nickel palladium aluminum phosphide Ni₄PdAlP (P4/mmm, No. 123), (001) slab, terminated by PdAl over 2 Ni / r2SCAN meta-GGA / work function 4.73 eV
Y₆SbO₁₂ (R-3, No. 148), (21-34) slab, terminated by YO₃ over Y₄SbO₆ / r2SCAN meta-GGA / work function 5.41 eV
UCoGa (P-62m), (11-21) surface, ending in CoGa over U / r2SCAN meta-GGA / work function 3.77 eV
MnAlSi (I4mm), (101) surface, ending in Al over Mn / r2SCAN meta-GGA / work function 4.43 eV
Zr4AlC2 (Cmcm), (021) surface, ending in Al over Zr / r2SCAN meta-GGA / work function 3.52 eV
lanthanum ruthenium iridium phosphide La₂RuIr₃P₄ (P-4m2, No. 115), (100) slab, terminated by LaRuIrP₂ over LaIr₂P₂ / r2SCAN meta-GGA / work function 3.89 eV
barium aluminum germanide Ba₇Al₄Ge₉ (Fmm2, No. 42), (010) slab, terminated by 2 Ba over Ge / r2SCAN meta-GGA / work function 1.81 eV
Y-Ir-In compound Y₅Ir₂In₄ (Pbam, No. 55), (010) slab, terminated by Y over In / r2SCAN meta-GGA / work function 3.15 eV
LaCuNb₂O₇Br (P4/mmm, No. 123), (001) slab, terminated by half a layer of CuBr over O / r2SCAN meta-GGA / work function 6.85 eV
iron rhodium selenide FeRh₂Se₄ (C2/m, No. 12), (20-1) slab, terminated by Se over Rh, Se and Fe / r2SCAN meta-GGA / work function 5.04 eV
lanthanum telluride LaTe₂ (P4/nmm, No. 129), (001) slab, terminated by Te over La / r²SCAN+rVV10 / work function 4.80 eV
Zr-Cu-Zn compound Zr₂CuZn₃ (Pmm2, No. 25), (001) slab, terminated by Zn over Zr and Zn / r2SCAN meta-GGA / work function 4.65 eV
SrAg2GeSi (I4mm), (101) surface, ending in half a plane of Sr over Ag and Si / r2SCAN meta-GGA / work function 2.51 eV
lanthanum rhodium oxide La₃RhO₆ (R-3, No. 148), (10-11) slab, terminated by half a layer of Rh over 2 O / r2SCAN meta-GGA / work function 4.52 eV
anti-CdCl2-type Y₂C, (0001) slab, terminated by Y over C / r²SCAN+rVV10 / work function 4.00 eV [experiment: Y2C (R-3m): work function 2.9 eV (polycrystal, photoelectron spectroscopy)]
Ni2NbSn (Fm-3m), (110) surface, ending in Ni2NbSn over Ni2NbSn / r2SCAN meta-GGA / work function 4.62 eV
CaFe2As2 (I4/mmm), (101) surface, ending in As over Fe / r2SCAN meta-GGA / work function 4.65 eV [experiment: CaFe2As2 (122-type iron arsenide, I4/mmm): work function 2.7 eV ((001) face, photoemission spectroscopy)]
lutetium bismuth oxide LuBiO₂ (R-3m, No. 166), (01-12) slab, terminated by O over LuBi / r2SCAN meta-GGA / work function 3.49 eV
terbium cobalt silicide TbCo₂Si₂ (I4/mmm, No. 139), (001) slab, terminated by Tb over Si / r2SCAN meta-GGA / work function 2.88 eV
Ce-Mg-Ni compound CeMg₂Ni₉ (R-3m, No. 166), (10-11) slab, terminated by half a layer of Ce over Ni / r2SCAN meta-GGA / work function 3.30 eV
titanium niobium phosphide Ti₂NbP (Cmcm, No. 63), (001) slab, terminated by half a layer of Ti over Ti / r2SCAN meta-GGA / work function 3.47 eV
chromium nitride Cr₂N (P-31m, No. 162), (11-21) slab, terminated by N over 3 Cr / r2SCAN meta-GGA / work function 4.57 eV [experiment: Cr2N (P-31m): work function 3.45 eV (film, 298 K, ion-plasma coating on steel, glow-discharge cleaned, contact potential difference)]
MgCr₃(SO₄)₆ (R3, No. 146), (01-12) slab, terminated by 2 O (out of 3 O) over O / r2SCAN meta-GGA / work function 8.02 eV
Fe-Co-Ga compound FeCoGa (I4mm, No. 107), (001) slab, terminated by half a layer of Ga over Fe / r2SCAN meta-GGA / work function 4.41 eV